| Formula | Space group | System | Method | Remark | Result | measured |
|---|---|---|---|---|---|---|
| polar Pca2₁ Hf0.5Zr0.5O2 with cation-site La and anion-site F fractions of 3.12% and 1.56% respectively | - | zero stress, one Zr16Hf15LaO63F special quasirandom structure (SQS) | LDA | not checked against measurements | cell length a 5.212 angstrom; b 5.020 angstrom; c-axis length 5.038 angstrom | - |
| B1-phase ZnO with Na occupying 25% and Ga occupying 25% of cation sites | - | zero stress, one Zn24Na12Ga12O48 special quasirandom structure (SQS) | PBEsol | not checked against measurements | cell length a 4.314 angstrom | - |
| rock salt GaN with Y on 41.7% of the cation sites | - | stress-free, one quasi-random Ga28Y20N48 cell | LDA | not checked against measurements | cell length a 4.556 angstrom | - |
| B-doped wurtzite Ga0.75Sc0.25N with B on 2.08% of cation sites | - | zero stress, one Ga35Sc12BN48 special quasirandom structure (SQS) | PBEsol | not checked against measurements | cell length a 3.257 angstrom; c-axis length 5.168 angstrom | - |
| cubic Laves phase Al2Lu | Fd-3m | - | r2SCAN | - | cell length a 7.7037 angstrom | a = 7.744 Å (powder XRD) |
| Gd-doped wurtzite GaN with Gd on 8.33% of cation sites | - | (0001) layer biaxially strained by +2%, one Ga44Gd4N48 quasirandom cell, no configurational averaging | r2SCAN | not checked against measurements | cell length a 3.307 angstrom; c-axis length 5.167 angstrom | - |
| Sc-doped wurtzite GaN with Sc on 12.5% of cation sites | - | zero stress, one Ga42Sc6N48 special quasirandom structure (SQS) | PBEsol | - | cell length a 3.223 angstrom; c-axis length 5.202 angstrom | - |
| cerium-doped HfO2 in the polar Pca2_1 phase, Ce on 12.5% of cation sites | - | (111) layer biaxially strained by 0%, one Hf28Ce4O64 quasirandom cell, no configurational averaging | r²SCAN+rVV10 | not checked against measurements | cell length a 5.268 angstrom; b 5.077 angstrom; c-axis length 5.110 angstrom | - |
| B-doped wurtzite GaN with B on 4.17% of cation sites | - | (0001) layer biaxially strained by -1%, one Ga46B2N48 quasirandom cell, no configurational averaging | r²SCAN+rVV10 | not checked against measurements | cell length a 3.119 angstrom; c-axis length 5.159 angstrom | - |
| wurtzite-type AlN with magnesium substituted on 12.5% and silicon on 12.5% of the cation sites | - | zero stress, one Al36Mg6Si6N48 special quasirandom structure (SQS) | LDA | not checked against measurements | cell length a 3.098 angstrom; c-axis length 4.952 angstrom | - |
| wurtzite Ga0.75Sc0.25N with Lu on 4.17% of the cation sites | - | stress-free, one quasi-random Ga34Sc12Lu2N48 cell | LDA | not checked against measurements | cell length a 3.262 angstrom; c-axis length 5.153 angstrom | - |
| TiO2 (rutile) | - | (001) film strained to 25% of the lattice mismatch with SnO2, space group P42/mnm, ideal rutile axes with a ≤ b | LDA | not checked against measurements | a-axis length 4.595 angstrom; lattice constant b 4.595 angstrom; cell length c 2.902 angstrom; volume per formula unit 30.63 Å^3 | - |
| ScRu2 | P6_3/mmc | - | RPBE | - | cell length a 5.166 angstrom; unit cell dimension c 8.6723 angstrom | a = 5.195, c = 8.525 Å (MgZn2 type (C14)) |
| zinc and niobium co-doped GaN, hexagonal BN-like polymorph with planarity enforced, 4.17% and 2.08% of cation sites respectively | - | zero stress, one Ga45Zn2NbN48 special quasirandom structure (SQS) | LDA | not checked against measurements | cell length a 3.284 angstrom; c-axis length 4.687 angstrom | - |
| rutile TiO2 with 1 Ti replaced by Ga and 1 by P in a supercell of 8 formula units | - | lowest-energy configuration in the search, zero-stress geometry, symmetry Cm, a ≤ b along the parent rutile axes | r²SCAN+rVV10 | not checked against measurements; functionals give different space groups | a-axis length 4.569 angstrom; lattice constant b 4.569 angstrom; cell length c 2.902 angstrom; volume per formula unit 30.27 Å^3; greatest deviation of any interaxial angle from 90° 1.4 ° | - |
| rutile TiO2 with 1 Ti replaced by Al and 1 by Ta in a supercell of 8 formula units | - | lowest-energy configuration in the search, zero-stress geometry, symmetry Cm, a ≤ b along the parent rutile axes | r²SCAN+rVV10 | not checked against measurements | a-axis length 4.580 angstrom; lattice constant b 4.580 angstrom; cell length c 2.957 angstrom; volume per formula unit 31.02 Å^3; greatest deviation of any interaxial angle from 90° 0.3 ° | - |